Calculated properties

| compound | symmetry | case | functional | remark | result | experiment |
|---|---|---|---|---|---|---|
| tetragonal Sc-Co-Ni-Zn compound Sc$_{6}$CoNi$_{3}$Zn$_{2}$ | I4mm, #107 | +1.6% (001) biaxial strain | r²SCAN+rVV10 | - | volume 16.5 Å³/atom | - |
| orthorhombic La-Cu-Zn-Al compound LaCuZn$_{2}$Al | Imm2, #44 | - | r2SCAN | - | density 6.277 g/cm³; mean distance to the nearest neighbour 2.640 Å; lattice constant a 4.225 Å; lattice constant b 4.254 Å; lattice constant c 10.60 Å; mean distance from the Cu site to its 5 nearest neighbours 2.498 Å | - |
| trigonal potassium indium selenide (KInSe$_{2}$) | P$\bar{3}$m1, #164 | - | rev-vdW-DF2 | - | volume 27.8 Å³/atom | KInSe2 (C2/c): volume 31.17 Å³/atom (diffraction) |
| PbSc2HfO6 | R3 | - | r²SCAN+rVV10 | - | hole mass (harmonic mean over directions) 6.694 m_e | - |
| NaAgTe | F-43m | - | HSE06 | - | theoretical band gap 1.42 eV | - |
| monoclinic Ca$_{2}$MgTeO$_{6}$ | C2/m, #12 | - | DD-RSH-CAM | - | theoretical band gap 6.82 eV | - |
| monoclinic cesium lanthanum scandium sulfide (Cs$_{3}$La$_{2}$ScS$_{6}$) | Cm, #8 | - | PBEsol | - | volume 29.3 Å³/atom | - |
| rhombohedral Ge$_{3}$Te$_{4}$ | R$\bar{3}$m, #166 | - | HSE06 | doubtful: it includes the strain energy of another functional's geometry | energy of formation -0.01 eV/atom | - |
| tetragonal cesium gold chloride (Cs$_{3}$Au$_{2}$Cl) | P4/mmm, #123 | - | rMS-RPBEl | - | volume 44.9 Å³/atom | - |
| HgPb3Se3Te | R3m | - | mBEEF | - | volume 34.1 Å³/atom | - |
| rhombohedral zinc lead arsenide (ZnPbAs$_{2}$) | R3m, #160 | - | r2SCAN | metallic, and in good metals electrons carry most of the heat; the lattice part leaves out scattering by electrons, so may be too high | lowest optical phonon at the zone centre (negative if imaginary) 38.66 cm⁻¹; mean lattice thermal conductivity at 300 K 11.72 W/(m K); lattice thermal conductivity across the c axis at 300 K 13.92 W/(m K); mean lattice thermal conductivity at 300 K with a single isotope of each element 11.85 W/(m K) | - |
| monoclinic MgAu$_{2}$GeS$_{2}$Se$_{2}$ | C2, #5 | - | r2SCAN | - | hole mass (harmonic mean over directions) 0.409 m_e | - |
| hexagonal YHBrI | P6$_{3}$mc, #186 | at 2 gigapascals | evGW@r²SCAN | - | theoretical smallest direct gap 5.399 eV | - |
| orthorhombic zinc zirconium oxide (Zn$_{2}$ZrO$_{4}$) | Imma, #74 | - | HSE06 | - | theoretical smallest direct gap 4.351 eV | - |
| rhombohedral CsIF$_{6}$ | R$\bar{3}$m, #166 | - | PBEsol+D3(BJ) | - | shear modulus (Hill average) 6.56 GPa; Young's modulus (Hill average) 17.36 GPa; elastic constant C11 31.72 GPa; elastic constant C12 13.26 GPa; elastic constant C13 9.46 GPa | - |
| orthorhombic Ti-Zn compound TiZn$_{5}$ | Cmmm, #65 | - | PBEsol | - | lowest optical phonon at the zone centre (negative if imaginary) 115.0 cm⁻¹ | - |
| AgInTe2 | I-42d | -2.4% biaxial strain in the (100) plane, other dimensions held | PBEsol | - | energy relative to the unstrained cell 12.01 meV/atom; mean in-plane stress, positive in tension -2.568 GPa | - |
| orthorhombic copper tin oxide (Cu$_{2}$SnO$_{3}$) | Imm2, #44 | - | PET-MAD-S 1.6 (machine-learned potential) | - | lowest optical phonon at the zone centre (negative if imaginary) -37.48 cm⁻¹ | - |
| monoclinic LaAuSO$_{2}$ | P2$_{1}$, #4 | -1.2% (001) biaxial strain | rMGGAC | - | theoretical band gap 1.69 eV | - |
| AgSeO3 | P-1 | - | HSE06+D3(BJ) | - | theoretical smallest direct gap 0.887 eV | - |
| Mg3Y4Al | P4/mmm | - | HSE06 | without LO-TO splitting | top optical phonon 231 cm-1 | - |
| TaF4 | I4/mmm | - | vdW-DF3-opt1 | - | theoretical band gap 0.00 eV | - |
| tetragonal yttrium hafnium antimonide (YHfSb) | P4/nmm, #129 | - | HSE06 | - | volume 25.0 Å³/atom | - |
| tetragonal manganese zinc selenide (MnZnSe$_{2}$) | P$\bar{4}$m2, #115 | - | LDA+U | - | largest spin moment on one atom 4.391 μB | - |
| tetragonal In-Bi compound InBi | P4/nmm, #129 | +0.8% (001) biaxial strain | WC | - | theoretical band gap 0.00 eV | - |
| monoclinic Pb$_{3}$ZnSTe$_{2}$Se | Pm, #6 | - | PBEsol | - | longitudinal speed of sound in a polycrystal 2.660 km/s; transverse speed of sound in a polycrystal 1.440 km/s; elastic Debye temperature 154.8 K | - |
| monoclinic barium niobium oxide (Ba$_{2}$Nb$_{2}$O$_{7}$) | C2/m, #12 | +3% [010] uniaxial strain | r²SCAN+D3(BJ) | - | lowest optical phonon at the zone centre (negative if imaginary) 53.62 cm⁻¹; mean electronic relative permittivity 3.116; long-wavelength refractive index (mean over directions) 1.765 | - |
| cubic strontium calcium silver phosphide (SrCaAgP) | F$\bar{4}$3m, #216 | - | r2SCAN | doubtful: the gap is so narrow that the bands may be inverted | hole mass (harmonic mean over directions) 0.104 m_e | - |
| cubic Zn-Ir-Sn compound Zn$_{3}$IrSn$_{8}$ | Pm$\bar{3}$m, #221 | - | HSE06 | - | volume 24.2 Å³/atom | - |
| tetragonal indium aluminum phosphide (In$_{3}$AlP$_{4}$) | P$\bar{4}$m2, #115 | - | PET-OMat-S (machine-learned potential) | - | energy of formation -0.32 eV/atom | - |
| monoclinic barium radium palladium oxide (BaRa$_{3}$Pd$_{2}$O$_{6}$) | C2, #5 | - | r2SCAN | doubtful: the cell and its end members may not have kept one structure | energy of mixing from Ra2PdO3 and Ba2PdO3 in the Immm structure 2.486 meV/atom | - |
| triclinic KGaGeSe$_{3}$S | P1, #1 | - | PET-OMAD-S+D3(BJ) (machine-learned potential) | - | transverse speed of sound in a polycrystal 1.530 km/s; elastic Debye temperature 171.3 K | - |